Calculated properties

hybrid DFT (HSE06) predicts that BaSiN2 in I-42d (+0.8% biaxial strain in the (110) plane) has a theoretical smallest direct gap of 3.658 eV, an energy relative to the unstrained cell of 0.890 meV/atom and a mean in-plane stress, positive in tension of 1.234 GPa. In the lab, unstrained BaSiN2 (Cmce) shows an optical gap of 4.1 eV (roughly, at an unstated temperature).
DFT (r2SCAN) predicts that ScAlN$_2$ in C2/m ([100] axis strained uniaxially by +2%) has a theoretical smallest direct gap of 2.014 eV.
hybrid DFT (HSE06) gives MgZrO3 in R-3 a theoretical smallest direct gap of 6.270 eV.
N12-SX gives Zn$_2$Hg$_2$Se$_3$Te in P3m1 (keeping the Cd$_2$Hg$_2$Se$_3$Te lattice) a theoretical smallest direct gap of 0.294 eV.